Computed values

HSE06@PBE predicts that a neutral H interstitial in Ba4ICl7 in Pm (24-atom cell) has a theoretical gap between filled and empty levels of 2.804 eV and a net spin moment of the cell of 1 μB.
PBE predicts that the (110) surface of Ga2PAs in Pmc21 (3.4 Å film) has a surface energy of 0.4 J/m2.
PBE predicts that the corundum-type In₂S₃(0001) surface (thickness t = 8.9 Å) has an ionization potential of 6.8 eV.
LAK predicts that a neutral beryllium interstitial (Beᵢ) in BeZn₂S₃ in P3m1 (pure-element reservoirs, 24-atom supercell) (remark: doubtful: it includes the strain energy of another functional's geometry) has a formation energy of 4.2 eV.
PBEsol predicts that a (11-20) film of Ga₂PSb (thickness ≈ 8 Å, As substituted for the outermost Sb) has a theoretical smallest direct gap of 1.334 eV.
SevenNet-0+D3(BJ) (machine-learned potential) predicts that neutral antisite zinc on the magnesium sublattice (ZnMg) (site 1 of 2) in Mg₂Zn₅O₇ in R3m (pure-element reservoirs, 42-atom supercell) has a formation energy of 2.5 eV.
PBE predicts that the W₂Mo(100) surface in C2/m (thickness t = 9.5 Å) has a work function of 4.1 eV.
revTPSS gives palladium incorporated on the platinum sublattice (PdPt) in CoPtNi in P4/nmm (25% Pd doping) a density of states within about 0.4 eV of the Fermi level of 1.146 states/eV per atom, a spin polarisation near the Fermi level of -58.57 %, a net spin moment of the cell of 11.11 μB and a largest spin moment on one atom of 1.814 μB.
MACE-MPA-0 (machine-learned potential) predicts that VN in F-43m has a volume of 10 Å³/atom. Measurements on VN (Fm-3m) find a volume of 8.77 Å³/atom (diffraction).
PBEsol gives K₃NaTe₂O₈ in P3̄m1 a mean electronic relative permittivity of 2.791, a long-wavelength refractive index (mean over directions) of 1.671 and a birefringence (extraordinary less ordinary index) of 0.022.
PET-OMat-S (machine-learned potential) predicts that a sheet of 3R-NbS2 in R3m (1 layer) (remark: doubtful: it includes the strain energy of another functional's geometry) has a formation energy of -1.0 eV/atom.
PBEsol gives boron incorporated on the phosphorus sublattice (BP) (next to 2 Mo and 4 Ta) in TaWMo₂P₄ in Pmm2 (12.5% B doping) a density of states within about 0.4 eV of the Fermi level of 0.361 states/eV per atom.